DFT results

With r²SCAN, we obtain for Mo₃CoNi₂Si₃(1 0 0) (space group Imm2) (d_slab = 5.5 Å) an E_vac − EF of 4.71 eV.
With GGA-PBEsol, we obtain for MgRh₂PdB (space group P4/mmm) a DOS within ~0.4 eV of EF of 0.766 states/eV per atom.
Calculations on Nb₂Pt₃S₆Se₄ (space group P3m1) with HSE06+D3(BJ) yield a DOS within ~0.4 eV of EF of 0.226 states/eV per atom.
With HSE, we obtain for the (11-20) surface of Nb4CuGaC2 (space group P-6m2) (7.8 Å film) an E_vac − EF of 3.59 eV.
With optB88-vdW, we obtain for the (010) surface of ScRh6Ga5 (space group Cmmm) (6.4 Å film) an E_vac − EF of 5.02 eV.
Calculations on orthorhombic copper germanate (space group Pmma) with r2SCAN+D3(BJ) (remark: not the ground state) yield an a-axis length of 8.249 angstrom, a lattice constant b of 2.937 angstrom and a lattice constant c of 4.844 angstrom. Experimentally, CuGeO3 (Pmma) has a = 4.81, b = 8.47, c = 2.941 Å (orthorhombic uniform (undistorted) phase, 300 K, Pbmm setting, diffraction, on the paper's own axes).
Calculations on ordered Ga₀.₄Al₀.₆Sb(1 0 0) (space group I4̄m2) (d_slab = 8.7 Å) with HISS yield a theoretical minimum direct energy gap of 1.660 eV.
With SCAN0, we obtain for BaBi₂F₁₂ (space group P1̄) a theoretical HOMO-LUMO energy gap ΔEHL of 5.931 eV.
With HSE, we obtain for HfGaAlTl (space group F222) a theoretical VBM–CBM gap of 0.00 eV.
Calculations on Mg₂Sn₂GeO₈(1 0 0) (space group C2/m) (d_slab = 15.0 Å) with HSE yield an electron affinity of 2.99 eV.
With SOGGA11, we obtain for Ba₃Li₂ZnCd₃Ga₆ (space group C2) a DOS within ~0.4 eV of EF of 0.537 states/eV per atom.
Calculations on ordered Ba₀.₅Ca₀.₅Cu₄P₂ (space group C2/m) with GGA-PBEsol yield a heat of formation of -0.41 eV per atom.
With rMS-RPBEl, we obtain for the (100) surface of CoCrAs2 (space group Pmn21) (6.9 Å film) (remark: doubtful: it includes the strain energy of another functional's geometry) a surface formation energy of 1.23 J/m^2.
With r²SCAN, we obtain for ordered InTe₀.₅S₀.₅ (space group Ima2) (remark: doubtful: the cell and its end members may not have kept one structure) a ΔH_mix relative to InTe (I4/mcm) and InS (I4/mcm) of 24.99 meV/atom.
Calculations on Ti₄FeNi(0 1 0) (space group Cmmm) (d_slab = 14.3 Å) with GGA-PBEsol yield a theoretical VBM–CBM gap of 0.00 eV.
With HSE, we obtain for a neutral Mo vacancy defect in MoPd₄ (space group I4/m) (cell size N_atoms = 30) a DOS within ~0.4 eV of EF of 0.612 states/eV per atom.
Calculations on Mn substituting for Co in TaRuCoPt (space group Pmmm) (1 in 8) with MVS yield a DOS within ~0.4 eV of EF of 0.675 states/eV per atom, a spin polarization near the Fermi level of -46.27 %, a net μ_spin per cell of 14.59 μ_B and a maximum site-projected spin moment of 3.430 μ_B.
With LDA, we obtain for Ca₃Mg₆Sb₂PAs₃ (space group P31m) a hole effective mass (harmonic mean over directions) of 0.226 m_0.
With HSE, we obtain for Li incorporated on the Hf sublattice in cotunnite hafnium dioxide (1 in every 8 substituted) a theoretical largest energy gap near the Fermi level of 3.859 eV, a theoretical HOMO-LUMO energy gap ΔEHL of 0.000 eV, a net μ_spin per cell of 3 μ_B and a maximum site-projected spin moment of 0.735 μ_B. When undoped HfO2 (phase not stated) is measured, the band gap is 5.65 eV (300 K).
Calculations on VAu₈ (space group I4/mmm) with r²SCAN (remark: not the ground state) yield a magnetic moment of 0.35 μ_B/atom.
With r²SCAN, we obtain for Bi substituting for Sn (site 1 of 2) in MgGeSn2O6 (space group R3) (1 in 8) a theoretical largest energy gap near the Fermi level of 1.979 eV and a theoretical HOMO-LUMO energy gap ΔEHL of 0.000 eV.
With MACE-MPA-0 (machine-learned potential), we obtain for a neutral Sc vacancy (site 1 of 3) in Sc5Sb4Bi (space group Immm) (30-atom cell, from the pure elements) an E_f of 3.04 eV.
With r²SCAN, we obtain for Nb₂MoGa₂(1 0 1) (space group P4/mbm) (d_slab = 7.8 Å) a surface formation energy of 2.42 J/m^2.
Calculations on Sc₆IrAs₂(101̄0) (space group P6̄2m) (d_slab = 6.3 Å) with BEEF-vdW yield an E_vac − EF of 3.36 eV.
Calculations on a neutral Ta-on-Hf antisite (next to 4 C and 2 N) in Hf₂Ta₂C₃N (space group Pmmm) (cell size N_atoms = 32) with GGA-PBEsol yield a DOS within ~0.4 eV of EF of 0.268 states/eV per atom.
Calculations on FePd₃Pt (space group Cm) with r²SCAN yield a magnetic moment of 0.93 μ_B/atom.
Calculations on Hf₅TaRu₆(0 0 1) (space group Immm) (d_slab = 13.6 Å) with GGA-PBEsol (remark: doubtful) yield a DOS within ~0.2 eV of EF of 0.539 states/eV per atom.
With GAM, we obtain for Nb incorporated on the Ge sublattice in ilmenite-type zinc metagermanate (doped with 12.5% niobium) a net μ_spin per cell of 0.925 μ_B and a maximum site-projected spin moment of 0.670 μ_B.
Calculations on Ta₂W₃Mo₄ (space group P3̄m1) with r²SCAN yield an a-axis length of 4.489 angstrom, a lattice constant c of 8.323 angstrom, a crystal density of 14.83 g/cm³, an average distance from each atom to its closest neighbor of 2.729 angstrom and a shortest interatomic distance of 2.703 angstrom.
With GGA-PBEsol, we obtain for Fe₄ZnGa(1 0 0) (space group C2/m) (d_slab = 7.0 Å) (remark: doubtful: the cells may differ in a second way, such as a distortion that only some of them made, so their differences needn't come from the stated change) a surface formation energy of 1.74 J/m^2.
Calculations on Ge₂SbTe₄(1 1 0) (space group C2/m) (d_slab = 3.9 Å) with GGA-PBEsol yield an E_vac − EF of 4.67 eV.
With vdW-DF, we obtain for the (010) surface of CuGa2AsSe2 (space group Cmc21) (3.4 Å film) (remark: doubtful: it includes the strain energy of another functional's geometry) a surface formation energy of 0.27 J/m^2.